We ran GGA-PBEsol on ordered Sn0.5Ge0.5 [P4/nmm] and found that its mean density of states in a window of roughly ±0.2 eV centred on EF is 0.460 states/eV per atom, its mean Fermi speed is 11.34 10⁵ m/s, its polarization-averaged intraband plasma energy is 10.31 eV, its in-plane Drude plasma frequency is 10.78 eV, its ħω_p,c is 9.324 eV and its bulk resistivity × MFP, directional mean is 6.455 10⁻¹⁶ Ω m².
We ran r²SCAN on TaBi2NaO6 [R3] and found that its total (electronic + ionic) dielectric constant is 29.4.
We ran SevenNet-l3i5+D3(BJ) (machine-learned potential) on Nb2ScYO8 [P2] and found that its frequency of the highest optical mode at Γ in the computed cell is 792.0 1/cm.
We ran PBEsol+DMFT on Co3HfSc2 [P4/mmm] and found that its computed band gap Eg is 0.00 eV.
When cubic BAs (+3% uniaxial strain parallel to [001]) is calculated with GFN1-xTB (tight binding) (remark: without LO-TO splitting), the highest phonon wavenumber at q = 0 (without LO–TO splitting) is 687 1/cm. As measured, unstrained BAs (zinc blende, F-43m) has a highest zone-centre phonon of 698 cm⁻¹ (single crystal, 294 K, Raman spectroscopy).
We ran GGA-PBEsol on CuCo2Ba [Cm] and found that its mean density of states in a window of roughly ±0.4 eV centred on EF is 0.813 states/eV per atom, its spin polarisation of the electronic states near the Fermi level is -24.99 %, its frequency of the highest optical mode at Γ in the computed cell is 302.6 1/cm and its maximum atom-resolved spin moment is 1.252 Bohr magnetons.
We ran OFR2 on Co4MnSc [F-43m] (fixed YMnCo4 cell) and found that its net magnetization is 1.58 Bohr magnetons per atom.
When PtPdCu8 [P4/m] is calculated with GGA-PBEsol, the V/N is 12.1 Å^3/atom.
We ran HSE06 on Zn4SeSPo2 [I-4] (+3% uniaxial strain along [110]) and found that its frequency of the lowest Γ-point optical mode (negative values denote imaginary frequencies) is 52.87 1/cm.
We ran optB86b-vdW on PdRuO4 [Cmmm] and found that its mean density of states in a window of roughly ±0.4 eV centred on EF is 0.618 states/eV per atom.
We ran HSE06 on V3As [Pm-3n] (fixed V3P cell) and found that its computed band gap Eg is 0.00 eV. In the lab, unstrained V3As (A15, Pm-3n) shows a band gap of 0 eV (a metal, no gap).
When CoNb2 [I4/mcm] (-1.5% equibiaxial strain in (110)) is calculated with PET-OMAD-S (machine-learned potential), the V/N is 14.9 Å^3/atom.
When Sn3ScC3N [Pm] is calculated with GGA-PBEsol, the effective mass of electrons is 0.20 m_0.
When Zr2AuAg [P4mm] is calculated with SevenNet-0 (machine-learned potential), the Voigt–Reuss–Hill shear modulus is 28.24 GPa, the Hill Young's modulus EH is 78.06 GPa, the C11 is 120.7 GPa, the C12 is 91.57 GPa, the C13 is 105.5 GPa and the C33 is 184.2 GPa.
When GaCdZr4 [I422] (-2% uniaxial strain parallel to [110]) is calculated with MACE-MPA-0 (machine-learned potential) (remark: without LO-TO splitting), the highest phonon wavenumber at q = 0 (without LO–TO splitting) is 179 1/cm.
We ran r2SCAN+D3(BJ) on InSbSSe2 [P3m1] (remark: without LO-TO splitting) and found that its highest phonon wavenumber at q = 0 (without LO–TO splitting) is 232 1/cm.
We ran LDA on Al4NAs2P [R3m] and found that its Voigt–Reuss–Hill shear modulus is 36.44 GPa, its Hill Young's modulus EH is 96.25 GPa, its C11 is 130.5 GPa, its C12 is 75.86 GPa, its C13 is 50.16 GPa and its C33 is 195.3 GPa.
We ran GGA-PBEsol on Ni3CoSi8 [Pm-3m] (-2.25% uniaxial strain parallel to [110]) and found that its mean density of states in a window of roughly ±0.4 eV centred on EF is 0.173 states/eV per atom, its E(ε) − E(0) is 4.454 meV atom⁻¹ and its axial stress under uniaxial loading (tensile positive) is -4.967 GPa.
When AlB6N4P3 [R3m] is calculated with vdW-DF-cx, the mean density of states in a window of roughly ±0.4 eV centred on EF is 0.037 states/eV per atom.
We ran MACE-MPA-0 (machine-learned potential) on CdHg2ZnTe4 [Amm2] and found that its V/N is 35.1 Å^3/atom.
We ran r2SCAN0 on ordered Ag2ZnSiSe1.5S2.5 [P1] (uniaxial ε_[100] = +4.5%, ε⊥ = 0) and found that its computed band gap Eg is 3.28 eV.
We ran PET-OMAD-S (machine-learned potential) on CuCdY [I4mm] and found that its enthalpy of formation is -0.18 eV per atom.
When Al2PtCo2La [Cccm] is calculated with PET-OMat-S (machine-learned potential), the V/N is 16.6 Å^3/atom.
We ran GGA-PBEsol on Zr4TeSe3 [I4mm] and found that its V/N is 21.1 Å^3/atom.